| Crystal | Symmetry | Case | Theory | Remark | Result | experiment |
|---|---|---|---|---|---|---|
| BaS2 | C2/c | - | r2SCAN meta-GGA | - | calculated electronic band gap 1.83 eV | BaS2 (C2/c): band gap = 2.72 eV (nanostructure, diffuse reflectance) |
| ZrSiO4 | P4/nbm | [100], [001] shear strain component = +3% | r2SCAN meta-GGA | - | average nearest-neighbor distance 1.748 Å; shortest Si nearest-neighbour distance 1.657 Å; distance from silicon to the furthest atom in its first coordination sphere 1.665 Å | - |
| NbCrS4 | P-6m2 | - | rVV10 | doubtful | lowest optical-branch frequency at the BZ center (negative for an imaginary mode) 25.34 1/cm | - |
| tetragonal ZrO2 | - | ε_[110] = +2%, uniaxial | DFT (PBEsol) | - | lowest optical-branch frequency at the BZ center (negative for an imaginary mode) 93.07 1/cm; average high-frequency dielectric constant 5.608; orientationally averaged refractive index in the long-wavelength limit 2.368 | ZrO2 (tetragonal, P42/nmc): refractive index = 2.05 (film, visible region, approximate); unstrained ZrO2 (tetragonal, P42/nmc): electronic permittivity = 4.9 (average over directions) |
| GaHgSeTe | P-6m2 | - | PBE+D3 | - | heat of formation -0.17 eV/atom | - |
| YLiS2 | R-3m | - | DFT (PBEsol) | - | crystal density 3.388 g cm⁻³; average nearest-neighbor distance 2.692 Å; a 3.862 Å; c-axis lattice parameter 18.21 Å; mean distance d_avg of the 6 nearest atoms from the Li site 2.687 Å | a = 3.898, c = 18.56 Å |
| Au5Pd3Sn8 | P-3m1 | -0.75% biaxial strain in the (0001) plane | r2SCAN meta-GGA | - | relative change in the (0001) interplanar spacing 0.789 % | - |
| PbAsSe | - | nanosheet | PBE+D3(BJ) | - | heat of formation 0.19 eV/atom | - |
| ZrSi2O6 | C222 | +2% uniaxial strain along [100], other dimensions held | DFT (PBE) | - | average nearest-neighbor distance 1.675 Å; shortest O nearest-neighbour distance 1.638 Å; distance from oxygen to the furthest atom in its first coordination sphere 1.639 Å | - |
| CoCuYP2 | I-4m2 | ε_[001] = -1.5%, uniaxial | DFT (PBE) | - | volume 14.3 Å³/atom | - |
| α-GeS | - | - | rVV10 | - | crystal density 3.912 g cm⁻³; average nearest-neighbor distance 2.486 Å; a 10.80 Å; lattice constant b 3.725 Å; c-axis lattice parameter 4.418 Å; minimum Ge–neighbor distance d_min 2.486 Å | density = 4.24 g/cm³ (orthorhombic, single crystal, calculated from X-ray cell), a = 10.494, b = 3.642, c = 4.305 Å (orthorhombic layered, single crystal, 300 K, single-crystal XRD, on the paper's own axes) |
| NbO2 | I41/amd | -1.5% biaxial strain parallel to (110) | PET-OMAD-S (machine-learned potential) | - | strain-induced change in total energy 4.146 meV/atom; mean in-plane stress σ∥ (positive = tensile) -3.822 GPa | - |